First-principles data

MnFe2Pt2Pd7 (Pmm2) (on the lattice of MnFe2Pt2Ni7) was studied in DFT-PBE, where its net magnetic moment μ equals 1.0 Bohr magnetons per atom.

Within DFT-PBEsol, Al2O3 (R3m) is found to have a frequency of the lowest Γ-point optical mode (negative values denote imaginary frequencies) of 224.6 cm⁻¹.

Li2InSn (Fm-3m) was studied in AM05, where its mean atomic volume equals 19 Å3/atom.

Within DFT-PBEsol, Mn2Fe2PdNi3 (P4mm) (-1.5% uniaxial strain along [001]) is found to have a net magnetic moment μ of 1.9 Bohr magnetons per atom.

B20 CoGe was studied in DFT (LDA), where its ΔE relative to C2/m equals 2.36 meV atom⁻¹.

LiNbO2 (P6_3/mmc) (-1% biaxial strain in the (0001) plane) was studied in DFT-PBE, where its lattice parameter a equals 2.890 Å, its c lattice constant equals 10.55 Å, its mass density equals 5.736 g/cm³, its average nearest-neighbor distance equals 2.122 Å, its minimum distance from O to its nearest neighbors equals 2.116 Å and its maximum first-shell bond length around oxygen equals 2.138 Å. Experiment gives unstrained LiNbO2 (P63/mmc) a = 2.9, c = 10.46 Å (experimental value quoted from earlier work).

Within MACE-MPA-0 (machine-learned potential), MgAs2O6 (Cmmm) is found to have a mean atomic volume of 10 Å3/atom.

NbMoO5 (Amm2) (+2.4% biaxial strain in the (001) plane, other dimensions held) was studied in DFT-PBEsol, where its average nearest-neighbor distance equals 1.931 Å, its minimum distance from Nb to its nearest neighbors equals 1.835 Å and its maximum first-shell bond length around niobium equals 2.042 Å.

CuIn (R-3m) (at 5 GPa) was studied in DFT (LDA), where its mean atomic volume equals 16 Å3/atom.

Within DFT-PBEsol, Rb2WO4 (Fd-3m) (remark: doubtful: it includes the strain energy of another functional's geometry) is found to have a formation enthalpy of -2.2 eV/atom.

LaCl3 (Fm-3m) was studied in DFT-PBEsol, where its computed smallest direct gap equals 2.799 eV. In the lab, LaCl3 (P63/m) shows a band gap of 7.0 eV.

Ga2PBi (R3m) (-3% uniaxial strain along [0001]) was studied in DFT (r2SCAN), where its electronic DOS in a window of about ±0.2 eV centered on the Fermi energy equals 0.110 states/eV per atom.